- CdLa2O2S2 (P42/nmc, no. 137): r2SCAN meta-GGA average Bader volume per La atom 19.6 Å^3, average Bader volume per Cd atom 20.3 Å^3, average Bader volume per O atom 12.9 Å^3, average Bader volume per S atom 30.0 Å^3
- PdRh9Mn2 (P4/mmm, no. 123): r2SCAN meta-GGA PDOS(E_F) of manganese 3d orbitals per eV per atom of Mn 0.64, PDOS(E_F) of rhodium 4d orbitals per eV per atom of Rh 1.27, PDOS(E_F) of palladium 4d orbitals per eV per atom of Pd 0.68
- elpasolite BiKCs2F6: HSE06 hybrid DFT calculated minimum direct band gap 6.48 eV, bandgap calculated with spin–orbit coupling (SOC) 5.36 eV, calculated smallest direct gap including spin–orbit coupling (SOC) 5.46 eV
- Ga2CdSe2S2 (C2, no. 5): r²SCAN with spin–orbit coupling spin-orbit split-off energy 0.25 eV, valence-band spin splitting Δ_v 0.00 meV, spin-splitting parameter α of the valence band 0.17 eV Å, conduction-band spin splitting Δ_c 0.00 meV, linear spin-splitting coefficient of the conduction band 0.13 eV Å
- ScCuCaTe3 (P21/m, no. 11): r²SCAN+rVV10 energy above hull (E_hull) 10 meV/atom, atomisation energy per atom 4.26 eV per atom, crystallographic density D_x 5.47 g cm⁻³, E_form (SOC) -1.240 eV per atom
- Cu3Ca2Ra2Tl2O10 (Imm2, no. 44): r²SCAN+U Cu spin moment magnitude (with SOC) 0.54 Bohr magnetons
- Pu2SrO8 (C2/m, no. 12): r2SCAN meta-GGA distance between the nearest plutonium and oxygen atoms 1.76 Å, distance between the nearest strontium and oxygen atoms 2.48 Å
- C12H14N4O5 (P-1, no. 2): r²SCAN+rVV10 V/N 9.1 A^3/atom [observed: volume 9.66 Å³/atom (150 K, diffraction)]
- BaPd2Al (R-3m): r2SCAN meta-GGA distance between the nearest palladium and aluminum atoms 2.59 Å, distance between the nearest barium and palladium atoms 3.38 Å
- EuRbCl3 (R3c, no. 161): r²SCAN+rVV10 hole effective density of states (Nv) at 300 K 1.9e+21 per cm³, energy offset ΔE to the next same-spin valence band 0.00 eV
- Ag6SiO4(SO4) (I41/amd): r2SCAN meta-GGA pressure derivative of the band gap 2.1 meV/GPa, calculated V(dE_g/dV) -0.18 eV, calculated V(∂E_g^dir/∂V) -0.18 eV, bulk modulus 85.0 GPa
- O'3-NiNaO2 (C2/m, no. 12): r²SCAN+U net magnetic moment μ 0.00 μB per atom